First-principles data

When Sr3CoC3P2N (space group Pm) is calculated with DFT (PBEsol), the volume is 19.9 Å³/atom. When NbW2MoS8 (space group Pm) is calculated with r2SCAN+D3(BJ), the volume is 18.1 Å³/atom. When Hf5Pd3 (space group P4/mmm) is calculated with DFT (PBEsol), the volume is 18.6 Å³/atom. When Mo2NbSi2V3 (space group Pmm2) is calculated with DFT (r2SCAN), the volume is 14.0 Å³/atom. We ran SevenNet-0 (machine-learned potential) on AgMnSe2 (space group P-3m1) and found that its volume is 20.8 Å³/atom. When HfPtS3Se (space group Pm) is calculated with DFT (LDA), the volume is 19.8 Å³/atom. We ran DFT (PBEsol) on Cl5InK4 (space group I4/m) and found that its volume is 30.6 Å³/atom. We ran mBEEF on BeHg3S3Te (space group Amm2) and found that its volume is 25.0 Å³/atom. When Sr4Ca6PdIr3 (space group P1) is calculated with DFT (r2SCAN), the volume is 30.2 Å³/atom. When rock salt MgS (space group Fm-3m) is calculated with AM05, the volume is 17.8 Å³/atom. In experiments on it, the volume is 17.61 Å³/atom (diffraction). When CsVSSe2 (space group P-1) is calculated with DFT (r2SCAN), the volume is 30.0 Å³/atom. We ran DFT (PBEsol) on Cs2I6U (space group P-3m1) and found that its volume is 44.6 Å³/atom.